Computed values

cubic PbZrO₃ [Pm-3m], starting from the Pm-3m structure
functional: PBEsol
lattice constant a: 4.134 Å
ρ: 8.144 g/cm3
nearest-neighbor distance averaged over all atoms: 2.238 Å
shortest Pb nearest-neighbor distance: 2.923 Å
experiment: a = 4.15 Å (cubic, 573 K), density 7.9826 g/cm³ (cubic perovskite, 520 K, X-ray density from lattice constant)

BaSr₃V₄O₁₂ [P4/mmm]
functional: PBE+U
lattice constant a: 3.935 Å
cell length c: 15.71 Å

CaWO₃ [Pm-3m]
functional: r2SCAN
lattice constant a: 3.950 Å
ρ: 7.328 g/cm3
nearest-neighbor distance averaged over all atoms: 2.138 Å
shortest O–X distance (X in the first shell): 1.975 Å
longest O bond length in the first coordination shell: 1.975 Å

ordered Ga₀.₅Al₀.₅N [P3m1], +2% equibiaxial strain in (0001)
functional: PBEsol
lattice constant a: 3.211 Å
cell length c: 5.047 Å
ρ: 4.596 g/cm3
nearest-neighbor distance averaged over all atoms: 1.925 Å
shortest Ga–X distance (X in the first shell): 1.957 Å
longest Ga bond length in the first coordination shell: 1.968 Å

ordered Ta₀.₅Nb₀.₅P₂ [Cm]
functional: PBEsol
lattice constant a: 8.828 Å
cell length b: 3.246 Å
cell length c: 7.483 Å
ρ: 7.051 g/cm3
nearest-neighbor distance averaged over all atoms: 2.449 Å
angle β between the conventional lattice vectors a and c: 119.1 deg

wurtzite AlN [P63mc], -1.6% uniaxial strain along [0001]
functional: PBE
lattice constant a: 3.147 Å
cell length c: 4.948 Å
ρ: 3.209 g/cm3
nearest-neighbor distance averaged over all atoms: 1.903 Å
shortest N–X distance (X in the first shell): 1.903 Å
longest N bond length in the first coordination shell: 1.906 Å
experiment: unstrained AlN (P63mc): density 3.23 g/cm³ (typical polycrystalline ceramic); unstrained AlN (wurtzite, P63mc): a = 3.111, c = 4.978 Å (bulk macrocrystals)

wurtzite BN, +2.4% equibiaxial strain in (0001)
functional: PBE
lattice constant a: 2.614 Å
cell length c: 4.211 Å
ρ: 3.307 g/cm3
nearest-neighbor distance averaged over all atoms: 1.578 Å
shortest N–X distance (X in the first shell): 1.578 Å
longest N bond length in the first coordination shell: 1.599 Å
experiment: unstrained BN (wurtzite, P63mc): a = 2.55 Å (300 K), density 3.49 g/cm³ (296 K)

TaWCN [Cm], uniaxial strain ∥ [010]: +4.5%
functional: PBEsol
lattice constant a: 7.535 Å
cell length b: 3.052 Å
cell length c: 4.990 Å
ρ: 15.04 g/cm3
nearest-neighbor distance averaged over all atoms: 2.181 Å
shortest W–X distance (X in the first shell): 2.197 Å

WMoS₃Te [P3m1], -4.5% equibiaxial strain in (0001)
functional: PBE+D3(BJ)
lattice constant a: 3.086 Å
cell length c: 12.65 Å
ρ: 8.009 g/cm3
nearest-neighbor distance averaged over all atoms: 2.436 Å
shortest Te–X distance (X in the first shell): 2.697 Å
longest Te bond length in the first coordination shell: 2.697 Å

rammelsbergite (NiAs₂) [Pnnm], +2.4% equibiaxial strain in (001)
functional: PBEsol
lattice constant a: 4.848 Å
cell length b: 5.898 Å
cell length c: 3.445 Å
ρ: 7.031 g/cm3
nearest-neighbor distance averaged over all atoms: 2.373 Å
shortest Ni–X distance (X in the first shell): 2.373 Å
experiment: NiAs2 (oP6, Pnnm): a = 4.79 Å (on the paper's own axes); unstrained NiAs2 (rammelsbergite, Pnnm): density 7.1 g/cm³ (specific gravity of natural mineral, ±0.1)

Nb₃Mo₅N₈ [Cm]
functional: PBE
lattice constant a: 9.988 Å
cell length b: 5.806 Å
cell length c: 5.730 Å
ρ: 8.700 g/cm3
nearest-neighbor distance averaged over all atoms: 2.185 Å
angle β between the conventional lattice vectors a and c: 90.13 deg

NbTi₃O₈ [C222], +0.5% equibiaxial strain in (001)
functional: PBE
lattice constant a: 5.493 Å
cell length b: 9.773 Å
cell length c: 5.436 Å
ρ: 4.148 g/cm3
nearest-neighbor distance averaged over all atoms: 1.970 Å
shortest O–X distance (X in the first shell): 1.949 Å

Zr₆BSnSi [P-6]
functional: PBEsol
lattice constant a: 7.439 Å
cell length c: 3.609 Å
ρ: 6.768 g/cm3
nearest-neighbor distance averaged over all atoms: 2.693 Å

Ga2AsSb [Pmm2]
functional: PBE
lattice constant a: 4.237 Å
cell length b: 12.75 Å
cell length c: 5.951 Å
ρ: 5.207 g/cm3
nearest-neighbor distance averaged over all atoms: 2.551 Å
shortest As–X distance (X in the first shell): 2.501 Å

ZnSiO₃ [Ibam], +3% equibiaxial strain in (001)
functional: PBEsol
lattice constant a: 9.653 Å
cell length b: 11.28 Å
cell length c: 5.383 Å
ρ: 3.206 g/cm3
nearest-neighbor distance averaged over all atoms: 1.707 Å
shortest O–X distance (X in the first shell): 1.642 Å
experiment: unstrained ZnSiO3 (ilmenite, R-3): density 5.253 g/cm³ (X-ray density, powder X-ray diffraction)

Au₂In [P6₃/mmc]
functional: PBE
lattice constant a: 4.833 Å
cell length c: 5.844 Å
ρ: 14.29 g/cm3
nearest-neighbor distance averaged over all atoms: 2.834 Å

Mg₁₇Eu₂Ru₄ [I-42m]
functional: PBE+U
lattice constant a: 10.05 Å
cell length c: 10.06 Å

TiTa₂Nb₂N₅ [C2/m], +3% equibiaxial strain in (010)
functional: PBEsol
lattice constant a: 10.06 Å
cell length b: 4.263 Å
cell length c: 7.080 Å
ρ: 10.24 g/cm3
nearest-neighbor distance averaged over all atoms: 2.141 Å
shortest Ti–X distance (X in the first shell): 2.132 Å

CoAs [Pnma], +1.5% biaxial strain in the (001) plane
functional: PBE
lattice constant a: 5.344 Å
cell length b: 3.547 Å
cell length c: 5.768 Å
ρ: 8.133 g/cm3
nearest-neighbor distance averaged over all atoms: 2.317 Å
shortest As–X distance (X in the first shell): 2.317 Å
experiment: CoAs (Pnma): a = 5.286, b = 3.488, c = 5.867 Å (diffraction, on the paper's own axes); unstrained CoAs (Pnma): density 8.22 g/cm³ (300 K)

Mg₂AsCl [P3m1], +1.2% equibiaxial strain in (0001)
functional: PBEsol
lattice constant a: 4.080 Å
cell length c: 6.454 Å
ρ: 2.837 g/cm3
nearest-neighbor distance averaged over all atoms: 2.539 Å
shortest As–X distance (X in the first shell): 2.602 Å
longest As bond length in the first coordination shell: 2.693 Å

SrGdFe₂O₅ [Pmc2₁]
functional: PBE+U
lattice constant a: 3.923 Å
cell length b: 7.810 Å
cell length c: 7.900 Å

Sn4S7Se [R3m], -1% uniaxial strain along [0001]
functional: PBE
lattice constant a: 7.547 Å
cell length c: 18.05 Å
ρ: 4.355 g/cm3
nearest-neighbor distance averaged over all atoms: 2.609 Å
shortest S–X distance (X in the first shell): 2.595 Å
longest S bond length in the first coordination shell: 2.612 Å

Pt₃NiGe₂Si₂ [Pm]
functional: PBEsol
lattice constant a: 5.523 Å
cell length b: 7.184 Å
cell length c: 5.991 Å
ρ: 11.81 g/cm3
nearest-neighbor distance averaged over all atoms: 2.401 Å
angle β between the conventional lattice vectors a and c: 90.03 deg

ScMn₆Ge₆ [P6/mmm]
functional: PBE
lattice constant a: 5.124 Å
cell length c: 8.100 Å
ρ: 7.307 g/cm3
nearest-neighbor distance averaged over all atoms: 2.540 Å
shortest Ge–X distance (X in the first shell): 2.503 Å
longest Ge bond length in the first coordination shell: 2.743 Å
experiment: a = 5.176, c = 8.099 Å (HfFe6Ge6 type)

Sr2TiSnO6 [P4/mmm]
functional: PBE
lattice constant a: 4.033 Å
cell length c: 8.022 Å
ρ: 5.572 g/cm3
nearest-neighbor distance averaged over all atoms: 2.143 Å

Mg₂Co₃Ni₃C₂ [P-4m2], +3% equibiaxial strain in (001)
functional: LDA
lattice constant a: 3.820 Å
cell length c: 7.331 Å
ρ: 6.604 g/cm3
nearest-neighbor distance averaged over all atoms: 2.025 Å
shortest Ni–X distance (X in the first shell): 1.838 Å
longest Ni bond length in the first coordination shell: 1.910 Å

Pt2Mo-type MoNi₂, -1% equibiaxial strain in (001)
functional: PBEsol
lattice constant a: 2.564 Å
cell length b: 3.577 Å
cell length c: 7.677 Å
ρ: 10.06 g/cm3
nearest-neighbor distance averaged over all atoms: 2.526 Å
shortest Ni–X distance (X in the first shell): 2.522 Å

In₂GaAlS₆ [Cm]
functional: PBEsol
lattice constant a: 13.03 Å
cell length b: 3.657 Å
cell length c: 10.00 Å
ρ: 3.951 g/cm3
nearest-neighbor distance averaged over all atoms: 2.390 Å
angle β between the conventional lattice vectors a and c: 113.8 deg

TaSnSe₄ [P-3m1], +3% equibiaxial strain in (0001)
functional: PBE+D3(BJ)
lattice constant a: 3.759 Å
cell length c: 11.91 Å
ρ: 7.013 g/cm3
nearest-neighbor distance averaged over all atoms: 2.682 Å
shortest Ta–X distance (X in the first shell): 2.655 Å
longest Ta bond length in the first coordination shell: 2.655 Å

Ag₂NiSn [Pmmn], under an applied pressure of 5 GPa
functional: PBEsol
lattice constant a: 4.502 Å
cell length b: 5.444 Å
cell length c: 5.076 Å
ρ: 10.49 g/cm3
nearest-neighbor distance averaged over all atoms: 2.690 Å
shortest Ni–X distance (X in the first shell): 2.665 Å

Sc2PBr [Fmmm], at 3 GPa
functional: r2SCAN
lattice constant a: 7.116 Å
cell length b: 7.758 Å
cell length c: 11.74 Å
ρ: 4.115 g/cm3
nearest-neighbor distance averaged over all atoms: 2.673 Å
mean distance between the bromine site and the 4 closest atoms: 2.684 Å

ScSn₂BiO₆ [Imm2]
functional: PBE
lattice constant a: 5.983 Å
cell length b: 8.270 Å
cell length c: 6.249 Å
ρ: 6.309 g/cm3
nearest-neighbor distance averaged over all atoms: 2.091 Å
shortest O–X distance (X in the first shell): 1.968 Å